DFT results

rhombohedral Ti7TaC4 (R3m, No. 160)
functional: MACE-MPA-0 (machine-learned potential)
second-order elastic constant C44: 51.52 GPa
ν_VRH: 0.326
polycrystalline longitudinal elastic wave velocity v_l: 6.287 km s⁻¹
polycrystalline shear wave velocity: 3.193 km s⁻¹
θ_D from the mean sound velocity: 449.1 K

tetragonal TiCo2Ni (P4/mmm, No. 123)
functional: EAM (force field)
second-order elastic constant C44: 87.16 GPa
ν_VRH: 0.333
polycrystalline longitudinal elastic wave velocity v_l: 5.428 km s⁻¹
polycrystalline shear wave velocity: 2.714 km s⁻¹
θ_D from the mean sound velocity: 390.6 K

chalcopyrite CuInSe2 (I-42d)
functional: DFT (PBEsol)
second-order elastic constant C44: 31.97 GPa
ν_VRH: 0.341
polycrystalline longitudinal elastic wave velocity v_l: 4.009 km s⁻¹
polycrystalline shear wave velocity: 1.971 km s⁻¹
θ_D from the mean sound velocity: 228.1 K
measured: Poisson's ratio = 0.35 (polycrystal, 295 K, from pulse-echo speeds of sound), longitudinal speed of sound = 3.77 km/s (diamond-like, literature experiment), transverse speed of sound = 2.1 km/s (diamond-like, literature experiment), Debye temperature = 222 K (chalcopyrite, calorimetric, 0 K value, low-temperature specific heat)

hexagonal GdSH (P63/mmc, No. 194)
functional: PET-OMat-S (machine-learned potential)
second-order elastic constant C44: 55.56 GPa
ν_VRH: 0.230
polycrystalline longitudinal elastic wave velocity v_l: 5.096 km s⁻¹
polycrystalline shear wave velocity: 3.018 km s⁻¹
θ_D from the mean sound velocity: 397.6 K

rhombohedral Mg6BeSe3Te4 (R3m, No. 160)
functional: PET-MAD-S 1.6 (machine-learned potential)
second-order elastic constant C44: 13.04 GPa
ν_VRH: 0.328
polycrystalline longitudinal elastic wave velocity v_l: 4.136 km s⁻¹
polycrystalline shear wave velocity: 2.092 km s⁻¹
θ_D from the mean sound velocity: 227.6 K

rhombohedral In2PSb (R3m, No. 160)
functional: MACE-MPA-0+D3(BJ) (machine-learned potential)
second-order elastic constant C44: 15.37 GPa
ν_VRH: 0.346
empirically predicted hardness H_V: 2.769 GPa
polycrystalline longitudinal elastic wave velocity v_l: 3.835 km s⁻¹
polycrystalline shear wave velocity: 1.861 km s⁻¹
θ_D from the mean sound velocity: 200.4 K

hexagonal Ba2SrCl6 (P-62m, No. 189)
functional: PET-OMAD-S+D3(BJ) (machine-learned potential)
second-order elastic constant C44: 22.74 GPa
ν_VRH: 0.302
polycrystalline longitudinal elastic wave velocity v_l: 4.109 km s⁻¹
polycrystalline shear wave velocity: 2.189 km s⁻¹
θ_D from the mean sound velocity: 246.5 K

In8PAs5Sb2 (R3m)
functional: PET-OMAD-S+D3(BJ) (machine-learned potential)
second-order elastic constant C44: 19.96 GPa
ν_VRH: 0.319
empirically predicted hardness H_V: 3.472 GPa
polycrystalline longitudinal elastic wave velocity v_l: 3.888 km s⁻¹
polycrystalline shear wave velocity: 2.005 km s⁻¹
θ_D from the mean sound velocity: 218.9 K